Calculated properties

Formula & Symmetry & Theory & Atomic volume [A^3/atom] & experiment \\
\hline
orthorhombic Ba$_{2}$BiInS$_{5}$ & #36 & r2SCAN & 27.8 & volume = 27.36 Å³/atom (293 K, diffraction) \\